crystal & space group & system & expt. & functional & remark & volume per atom [A^3/atom] \\
\hline
wurtzite indium(III) arsenide & P63mc & - & InAs (F-43m): volume = 27.79 Å³/atom (diffraction) & PBEsol & - & 28.2 \\
HfTiNi2Si4 & Pm & +2% uniaxial strain along [100] & - & MACE-MPA-0 (machine-learned potential) & - & 14.3 \\
hexagonal lanthanum oxysulfide & P-3m1 & +1.2% biaxial strain in the (11-20) plane & unstrained La2O2S (P-3m1): volume = 19.70 Å³/atom (diffraction) & PET-OMat-S (machine-learned potential) & - & 20.2 \\
Pb3SnNb2O9 & P-3m1 & - & - & PBEsol & - & 15.1 \\
Pb2HfTiO6 & P4mm & -0.75% biaxial strain in the (100) plane & - & r²SCAN & - & 13.4 \\
KNaNiF4 & P4/mmm & - & - & PBE+U & - & 14.5 \\
BaPbZr2O6 & Cm & - & - & SevenNet-l3i5 (machine-learned potential) & - & 15.3 \\
wurtzite indium(III) nitride & P63mc & +1.6% uniaxial strain along [0001] & unstrained InN (P63mc): volume = 15.39 Å³/atom (diffraction) & PBEsol & - & 15.5 \\
V3CrO8 & C2/m & -1.5% biaxial strain in the (100) plane & - & PET-OMat-S (machine-learned potential) & - & 10.2 \\
rock-salt lithium iodide & - & - & volume = 27.00 Å³/atom (diffraction) & r²SCAN+D3(BJ) & - & 26.5 \\
LaAgTi2O6 & P4/mmm & +2.4% biaxial strain in the (001) plane & - & PBEsol+U & - & 12.2 \\
MoHfS4 & Cmmm & - & - & PBEsol & - & 20.1 \\
potassium fluoride & Fm-3m & +0.5% uniaxial strain along [111] & unstrained KF (Fm-3m): volume = 19.11 Å³/atom (diffraction) & PBEsol & - & 18.7 \\
B20 cobalt monosilicide & P213 & -0.5% biaxial strain in the (001) plane & - & GFN1-xTB (tight binding) & - & 11.4 \\
B2 YZn & Pm-3m & - & volume = 22.56 Å³/atom (diffraction) & MACE-MPA-0 (machine-learned potential) & - & 22.9 \\
β-germanium(IV) nitride & - & started as P63/m & - & PBE+D3(BJ) & - & 12.6 \\
Ca3Ga & Fm-3m & at 2 GPa & - & PBEsol & - & 27.2 \\
mercury(I) sulfate & P2/c & -2% biaxial strain in the (001) plane & unstrained Hg2SO4 (P2/c): volume = 16.61 Å³/atom (diffraction) & r²SCAN+D3(BJ) & - & 16.4 \\
LuBiTi2O6 & P4/mmm & at 2 GPa & - & PET-OMat-S (machine-learned potential) & - & 12.0 \\
Zn2SSe & P3m1 & - & - & PET-OMAD-S+D3(BJ) (machine-learned potential) & - & 20.1 \\
Ge11Si & Cm & -1% biaxial strain in the (010) plane & - & Tersoff (force field) & - & 22.1 \\
Sr2HfRuO6 & P4/mcc & +2.4% biaxial strain in the (001) plane & - & PBE & - & 13.7 \\
Hf2HF & P-4m2 & at 6 GPa & - & PBE & doubtful & 13.4 \\
β-HGaO2 & Pmn21 & at 10 GPa & HGaO2 (Pnma) at ambient pressure: volume = 8.19 Å³/atom (diffraction) & PBE & - & 7.7 \\
Ag2In & Cm & -1.2% biaxial strain in the (001) plane & - & r²SCAN & - & 18.9 \\
NaBaZrBiO6 & F-43m & - & - & PBEsol & - & 14.4 \\
Cr2VTe4 & C2/m & -3% biaxial strain in the (001) plane & - & PBEsol & - & 21.4 \\
La2Co2O3Se2 & I4/mmm & spins ferromagnetic & La2Co2O3Se2 (I4/mmm): volume = 16.84 Å³/atom (300 K, diffraction) & PBEsol & - & 16.0 \\
In2GaAl2P5 & R3m & +1.2% uniaxial strain along [1-100] & - & r²SCAN & - & 22.6 \\
PtHgO2 & P21/c & -2% uniaxial strain along [010] & - & SevenNet-0 (machine-learned potential) & doubtful: it relaxed to a cell whose proportions differ from the given one's by over 8% & 15.5 \\
KMgSb & P4/nmm & - & volume = 31.65 Å³/atom (diffraction) & r²SCAN & - & 32.0 \\
Pb2SSe & P4/nmm & -1.6% uniaxial strain along [001] & - & r²SCAN & - & 27.8 \\